{"formula": "tetragonal CTe₂ (carbon ditelluride)", "sg": "P4₂/mnm, no. 136", "xc": "HSE06+D3", "atomic volume [Å^3/atom]": 40.3}
{"formula": "cubic ZnAg₃", "sg": "Pm3̄m, no. 221", "xc": "DFT-r2SCAN", "atomic volume [Å^3/atom]": 16.6}
{"formula": "cubic ordered Zr₀.₇₅Ti₀.₂₅O₂", "sg": "P4̄3m, no. 215", "xc": "DFT-PBEsol", "atomic volume [Å^3/atom]": 10.8}
{"formula": "hexagonal SrNbB₄", "sg": "P6/mmm, no. 191", "xc": "DFT-r2SCAN", "atomic volume [Å^3/atom]": 11.2}
{"formula": "tetragonal VZnGa₂", "sg": "I4̄m2, no. 119", "case": "uniaxial strain ε = -1.2% along [001]", "xc": "vdW-DF3-opt2", "atomic volume [Å^3/atom]": 14.2}
{"formula": "trigonal Ba₃FeSn₂O₉", "sg": "P3̄m1, no. 164", "case": "uniaxial strain ε = -1.6% along [112̄0]", "xc": "DFT-r2SCAN", "atomic volume [Å^3/atom]": 13.5}
{"formula": "Sn8S4SeTe3", "sg": "C2/m", "case": "+1% uniaxial strain along [001]", "xc": "MACE-MPA-0 (machine-learned potential)", "atomic volume [Å^3/atom]": 28.3}
{"formula": "rhombohedral Ba₂TlNbO₆", "sg": "R3̄, no. 148", "xc": "DFT-HSE06", "atomic volume [Å^3/atom]": 14.8}
{"formula": "triclinic C₃H₃N₇S₃", "sg": "P1̄, no. 2", "case": "at a pressure of 4.5 GPa", "xc": "r2SCAN+rVV10", "atomic volume [Å^3/atom]": 11.1}
{"formula": "Pt2In", "sg": "P63/mmc", "xc": "PET-OMat-S (machine-learned potential)", "atomic volume [Å^3/atom]": 17.3}
{"formula": "Zr3TiS8", "sg": "R-3m", "case": "at 1 GPa", "xc": "rev-vdW-DF2", "atomic volume [Å^3/atom]": 21.6}
{"formula": "rhombohedral La₄CuAg₂In", "sg": "R3̄m, no. 166", "xc": "DFT-r2SCAN", "atomic volume [Å^3/atom]": 27.6}
{"formula": "rhombohedral AuAg", "sg": "R3̄m, no. 166", "xc": "PET-MAD-S 1.6 (machine-learned potential)", "atomic volume [Å^3/atom]": 17.6}
{"formula": "trigonal ordered Cd₀.₁₂₅Zn₀.₈₇₅O", "sg": "P3m1, no. 156", "case": "(112̄0) in-plane biaxial strain of +2%", "xc": "DFT-PBEsol", "atomic volume [Å^3/atom]": 12.5}
{"formula": "tetragonal TiAg₂Al", "sg": "P4/mmm, no. 123", "xc": "DFT-HSE06", "atomic volume [Å^3/atom]": 16.8}
{"formula": "trigonal Mg₂Al₂Se₅", "sg": "P3̄m1, no. 164", "case": "at a pressure of 1 GPa", "xc": "SCAN+rVV10", "atomic volume [Å^3/atom]": 22.5}
{"formula": "orthorhombic PbNb₂O₆ (lead niobate)", "sg": "Pmma, no. 51", "xc": "DFT-PBEsol", "atomic volume [Å^3/atom]": 14.2, "observed": "PbNb2O6 (R3m): volume 13.62 Å³/atom (diffraction)"}
{"formula": "HgMg5Se4Te2", "sg": "P3m1", "xc": "DFT-HSE06", "atomic volume [Å^3/atom]": 29.1}
{"formula": "monoclinic Ti₂N₂O", "sg": "C2/m, no. 12", "xc": "DFT-r2SCAN", "atomic volume [Å^3/atom]": 9.9}
{"formula": "monoclinic AgWP₂S₆", "sg": "P2/c, no. 13", "xc": "rev-vdW-DF2", "atomic volume [Å^3/atom]": 19.8}
{"formula": "tetragonal BaMg₂LaFe", "sg": "P4/mmm, no. 123", "case": "(001) in-plane biaxial strain of -2%", "xc": "DFT-r2SCAN", "atomic volume [Å^3/atom]": 27.5}
{"formula": "trigonal BeHg₄S₅", "sg": "P3m1, no. 156", "xc": "DFT-r2SCAN", "atomic volume [Å^3/atom]": 23.7}
{"formula": "rhombohedral ordered CdS₀.₅Te₀.₅", "sg": "R3m, no. 160", "case": "R3m configuration, 25% heteroatomic pairs", "xc": "BEEF-vdW", "atomic volume [Å^3/atom]": 31.7}
{"formula": "rhombohedral Hg₃Mg₄S₃Te₄", "sg": "R3m, no. 160", "xc": "PET-OMat-S (machine-learned potential)", "atomic volume [Å^3/atom]": 30.6}